Compound & Symmetry & Case & experiment & Functional & Remark & Volume [Å³/atom] \\
\hline
Mg2Sn2P3As & C2 & +2.25% biaxial strain in the (001) plane & - & SOGGA & - & 25.8 \\
SbSO & I4/mmm, No. 139 & ε_[110] = +1%, uniaxial & - & r2SCAN+D3(BJ)-ATM+SOC & - & 17.4 \\
Au2InSn2Sb & P-4m2, No. 115 & - & - & PET-OMAD-S (machine-learned potential) & - & 24.8 \\
ordered Cs0.5Rb1.5Te0.5Se0.5 & I212121, No. 24 & - & - & SevenNet-0 (machine-learned potential) & - & 50.6 \\
Ac2O3 & P-3m1 & - & volume 18.16 Å³/atom (diffraction) & PBEsol & - & 17.8 \\
BeCd3S4 & I-42m, No. 121 & - & - & MACE-MPA-0 (machine-learned potential) & - & 22.5 \\
Sc2Pd2CuAu & Amm2, No. 38 & - & - & PBEsol & - & 16.4 \\
ZnNbF6 & P312, No. 149 & - & - & r2SCAN+rVV10 & - & 12.5 \\
CaAg2Ge & R-3m & - & - & r2SCAN-L & - & 21.6 \\
chalcopyrite AgGaSe2 & - & - & volume 24.42 Å³/atom (diffraction) & PET-MAD-S 1.6 (machine-learned potential) & - & 24.9 \\
In2AlSb3 & Cm, No. 8 & - & - & LDA & - & 31.8 \\
Sc3NiZn2 & P4/mmm, No. 123 & - & - & PET-OMat-S (machine-learned potential) & - & 17.8 \\
Li6YLuP4 & C2/m, No. 12 & - & - & r2SCAN & - & 15.8 \\
LiC2S2 & C2/m, No. 12 & - & - & PBEsol & - & 18.0 \\
Hf4NiAl & I422, No. 97 & - & - & PBEsol & - & 18.4 \\
In3Ga2Bi2 & C2/m, No. 12 & - & - & r2SCAN & doubtful: it relaxed to a cell whose proportions differ from the given one's by over 8% & 28.3 \\